{"compound": "ZrTaTi2", "space_group": "Fm-3m", "method": "SCAN", "mean atomic volume [A^3/atom]": 18}
{"compound": "ThO2 (thorium(IV) oxide)", "space_group": "#225", "system": "-1.5% [111] uniaxial strain", "experiment": "unstrained ThO2 (Fm-3m): volume 14.57 Å³/atom (diffraction)", "method": "r2SCAN", "mean atomic volume [A^3/atom]": 15}
{"compound": "Ge3Si2", "space_group": "#166", "method": "Tersoff (force field)", "mean atomic volume [A^3/atom]": 22}
{"compound": "Sn3Ge3Si2", "space_group": "Pmm2", "method": "PBEsol", "mean atomic volume [A^3/atom]": 26}